DFT results

tin(IV) selenide (SnSe2) (#166) / rev-vdW-DF2 / lowest zone-centre optic mode frequency (negative when imaginary): 96.98 cm⁻¹
MgAg2GeS4 (P-42m) / r2SCAN+rVV10 / cell volume per atom: 22.1 Å³/atom
SrZrV2O8 (P-3m1) / PET-MAD-S 1.6 (machine-learned potential) / bulk modulus K: 75 GPa
Cd3HgSe4 (R3m) / Stillinger-Weber (force field) / lowest zone-centre optic mode frequency (negative when imaginary): 40.79 cm⁻¹
BaAuCuGe2 (I-4m2) / DFT-PBEsol / formation energy from the elements: -0.44 eV atom⁻¹
intermetallic NbWCr2 (#225) / DFT-PBEsol / DOS near EF (about ±0.2 eV): 0.619 states/eV per atom / mean magnitude of the group velocity on the Fermi surface: 5.183 10⁵ m/s / G_Hill: 103.2 GPa / Hill-averaged Young's modulus: 273.8 GPa / elastic constant C11: 472.1 GPa / elastic constant C12: 158.3 GPa
B11 TiAu (#129) / TM / cell volume per atom: 16.6 Å³/atom [lab value: TiAu (Pm-3m): volume = 17.23 Å³/atom (diffraction)]
titanium zinc germanide Ti2ZnGe3 (#38), -2% biaxial strain in the (100) plane / DFT (r2SCAN) / lowest zone-centre optic mode frequency (negative when imaginary): 96.76 cm⁻¹